First-principles data

GFN1-xTB (tight binding) gives trigonal W4S7Se [P3m1] (at 0.5 GPa) a hole mass (harmonic mean over directions) of 0.732 m_e.
rigid-ion Morse (force field) predicts that Ruddlesden-Popper Sr2TiO4 [I4/mmm] (remark: without LO-TO splitting) has a highest zone-center phonon frequency of 691 cm-1. Measurements on it find a highest zone-centre phonon of 578 cm⁻¹ (powder, Raman).
PBE+D3(BJ) predicts that trigonal selenium [P3121] (biaxial ε_∥ = -3%, (0001) plane) has a lowest optical phonon at the zone centre (negative if imaginary) of 131.3 cm⁻¹.
SevenNet-0 (machine-learned potential) gives rhombohedral NaIF2 [R-3m] a formation energy of -1.70 eV/atom.